Task: estimate the DFT-PBEsol result for rhombohedral Li2AgBiBr6 (lithium silver bismuth bromide) (#146).
Answer: static dielectric constant 14

Task: estimate the TASK result for hexagonal Sc3ZnAl3Ge2 (scandium zinc aluminum germanide) (#189).
Answer: density of states within about 0.2 eV of the Fermi level 0.385 states/eV per atom

Q: What does DFT (r2SCAN) give for tetragonal Ti-Ta-Co-Al compound TiTaCoAl5 (#123) (at the lattice parameters of TiTaNbAl5)?
A: The density of states within about 0.2 eV of the Fermi level is 0.481 states/eV per atom, the spin polarisation near the Fermi level is -12.05 % and the largest spin moment on one atom is 2.129 μB.

Task: estimate the hybrid DFT (HSE06) result for Na2Mg2PAs (P4mm).
Answer: calculated smallest direct gap 2.101 eV

Task: estimate the MACE-MPA-0 (machine-learned potential) result for BaSrIrNiO6 (F-43m).
Answer: bulk modulus 129 GPa

Task: estimate the GFN1-xTB (tight binding) result for tetragonal PtS (platinum sulfide) (#84) (-4.5% strain along [110], no Poisson relaxation) (remark: without LO-TO splitting).
Answer: highest zone-center phonon frequency 407 cm⁻¹

Q: What does rVV10 give for tetradymite-type Bi2Te2Se (R-3m) (remark: without LO-TO splitting)?
A: The highest zone-center phonon frequency is 142 cm⁻¹.
Measurements on it find a highest zone-centre phonon of 154.7 cm⁻¹ (4 K, Raman scattering).

Q: What does DFT (r2SCAN) give for monoclinic CaCdAl8O14 (calcium cadmium aluminum oxide) (#5) (-0.75% [010] uniaxial strain)?
A: The lattice constant a is 12.76 Å, the lattice constant b is 8.804 Å, the lattice constant c is 5.438 Å, the density is 3.346 g/cm³, the mean distance to the nearest neighbour is 1.791 Å and the shortest distance from O to its first shell of neighbours is 1.723 Å.

Task: estimate the DFT (r2SCAN) result for monoclinic Pb3Sn3S2Se4 (#5) ((010) plane strained biaxially by -0.5%).
Answer: longest distance from S to its first shell of neighbours 3.229 Å and strain normal to the (010) plane 0.478 %

Task: estimate the Stillinger-Weber (force field) result for Zn2SSe (I-42d) (-1% biaxial strain in the (110) plane) (remark: without LO-TO splitting).
Answer: highest zone-center phonon frequency 449 cm⁻¹

Q: What does rVV10 give for trigonal Zr3SSe5 (#157)?
A: The volume is 26 Å³ per atom.

Q: What does optPBE-vdW give for triclinic V-Ta-Nb compound VTa2Nb2 (#2)?
A: The volume is 17 Å³ per atom.